Simulation summary

Task: estimate the DFT-r2SCAN result for NiCr2TiO6 (space group R3).
Answer: net magnetization 0.40 Bohr magnetons per atom

Task: estimate the PET-MAD-S 1.6 (machine-learned potential) result for TcAuF6 (space group R-3).
Answer: ΔE_f -1.73 eV per atom

Task: estimate the MACE-MPA-0 (machine-learned potential) result for UCoSb (space group F-43m) (remark: without LO-TO splitting).
Answer: ω_max(Γ) 163 cm^-1

Task: estimate the DFT-PBEsol result for EuFCl (space group P4/nmm) (+2% uniaxial strain along [001]).
Answer: electron effective mass 1.00 mₑ

Q: What does DFT (LDA) give for B2 iron monoaluminide ([110] axis strained uniaxially by +1%)?
A: The net magnetization is 0.32 Bohr magnetons per atom.

Q: What does rev-vdW-DF2 give for WSbBi (space group I4/mmm) (+1.6% uniaxial strain along [001], other dimensions held)?
A: The electronic density of states near the Fermi level (within about 0.2 eV) is 0.470 states/eV per atom, the energy difference ΔE with respect to the unstrained lattice is 0.583 meV/atom and the σ (uniaxial, tension positive) is 0.778 GPa.

Q: What does SCAN give for CaSn2 (space group R-3m)?
A: The electronic density of states near the Fermi level (within about 0.2 eV) is 0.182 states/eV per atom and the average v_F is 4.751 10⁵ m/s.

Task: estimate the TASK result for SrHfSe3 (strontium hafnium selenide) (space group Amm2) (remark: doubtful).
Answer: direction-averaged hole mass m_h (harmonic mean) 0.623 mₑ

Q: What does DFT-PBEsol give for ScMn3Pd12 (space group P4/mmm)?
A: The a-axis lattice constant is 3.878 Å, the c-axis lattice parameter is 15.49 Å, the theoretical density is 10.60 g/cm3 and the average nearest-neighbor distance is 2.724 Å.

Task: estimate the MACE-MPA-0 (machine-learned potential) result for Ba3InO (space group Pm-3m) (remark: without LO-TO splitting).
Answer: ω_max(Γ) 114 cm^-1

Q: What does DFT-r2SCAN give for Hf5Ga3 (space group P63/mcm) (biaxial ε_∥ = +1.6%, (0001) plane)?
A: The strain component in the direction normal to (0001) is -0.935 %.

Task: estimate the MACE-MPA-0 (machine-learned potential) result for SrMgAuSi2 (space group I-4m2) (remark: without LO-TO splitting).
Answer: ω_max(Γ) 375 cm^-1

Task: estimate the MS2 result for NbPd3Ge2 (space group P63/mmc).
Answer: electronic density of states near the Fermi level (within about 0.4 eV) 0.690 states/eV per atom

Task: estimate the DFT-PBEsol result for Y2AuAg3 (space group P4mm).
Answer: a-axis lattice constant 3.682 Å, c-axis lattice parameter 9.041 Å, theoretical density 9.464 g/cm3 and average nearest-neighbor distance 2.960 Å

Task: estimate the HISS result for BaNpO3 (space group Pm-3m).
Answer: net magnetization 0.60 Bohr magnetons per atom

Q: What does BEEF-vdW give for VO2 (vanadium dioxide) (space group Fm-3m)?
A: The ΔE_f is -2.04 eV per atom.
When V2O4 (P21/c) is measured, the formation enthalpy is -342 kcal/mol (298 K).

Task: estimate the DFT-PBEsol result for HgZn5S5Se (space group P3m1).
Answer: electron effective mass 0.13 mₑ

Q: What does DFT-HSE06 give for HfTaV2O6 (space group R3) (at 10 gigapascals)?
A: The maximum spin magnetic moment on a single atom is 2.450 μ_B.

Task: estimate the MS-PBEl result for Ba2TaPbO6 (space group P4/mmm).
Answer: electronic density of states near the Fermi level (within about 0.2 eV) 0.077 states/eV per atom

Task: estimate the rVV10 result for W6S3O (space group Amm2).
Answer: V/N 16.7 Å³/atom

Task: estimate the DFT-HSE06 result for Sc3P2Bi (space group P63/mmc) (remark: doubtful: it includes the strain energy of another functional's geometry).
Answer: ΔE_f -1.41 eV per atom

Q: What does MACE-MPA-0 (machine-learned potential) give for Pd3CuSn2Sb6 (space group R-3)?
A: The shear modulus (VRH average) is 14.95 GPa, the Young's modulus (Voigt–Reuss–Hill average) is 41.89 GPa, the stiffness matrix element C11 is 87.54 GPa, the stiffness matrix element C12 is 58.80 GPa, the stiffness matrix element C13 is 61.99 GPa and the stiffness matrix element C33 is 95.62 GPa.

Q: What does DFT-r2SCAN give for Ag4Sn3Se8 (space group R-3m) (biaxial ε_∥ = -2.4%, (11-20) plane)?
A: The strain component in the direction normal to (11-20) is 2.635 %.

Task: estimate the DD-PBE0 result for HfAl2F8 (space group C2/m) (biaxial ε_∥ = -1%, (010) plane).
Answer: calculated minimum vertical band gap 5.839 eV

Q: What does DFT-r2SCAN give for antiperovskite Sr3SnO (space group Pm-3m) (-1% biaxial strain in the (001) plane)?
A: The spectral reflectance at 589 nm is 33.52 %, the index of refraction at 589 nm is 3.209, the k (589 nm) is 1.262, the index of refraction at 193 nm is 1.039 and the k (193 nm) is 1.418.

Task: estimate the HISS result for C24H56BiI9N4 (space group P-1) ([010] axis strained uniaxially by +1.5%).
Answer: electron effective mass 4.50 mₑ

Task: estimate the DFT (LDA) result for LiBiO3 (lithium bismuthate) (space group R3c) (using the LiNbO3 cell parameters).
Answer: electron effective mass 0.44 mₑ

Q: What does rMS-RPBEl give for ZrTiSe2Te2 (space group P3m1) (at 1.5 gigapascals)?
A: The calculated bandgap energy is 0.00 eV.

Q: What does DFT-PBEsol give for cubic perovskite strontium titanate (+2.4% (111) biaxial strain, out-of-plane dimension fixed)?
A: The average nearest-neighbor distance is 2.136 Å, the minimum distance from Ti to its nearest neighbors is 1.977 Å and the d_max from Ti to its first coordination shell is 1.977 Å.

Task: estimate the MACE-MPA-0 (machine-learned potential) result for Al8As3Sb5 (space group R3m) (R3m ordering, 12% unlike pairs).
Answer: energy relative to the R3m ordering with 25% unlike pairs -0.344 meV/atom

Task: estimate the HSE06+D3 result for CS14 (space group R-3m) (at 8 gigapascals).
Answer: V/N 19.2 Å³/atom
Measurements on CS14 (R-3m) at ambient pressure find a volume of 25.30 Å³/atom (diffraction).

Q: What does DFT-PBEsol give for B2PSb (space group I-42d)?
A: The ΔE_f is 0.02 eV per atom.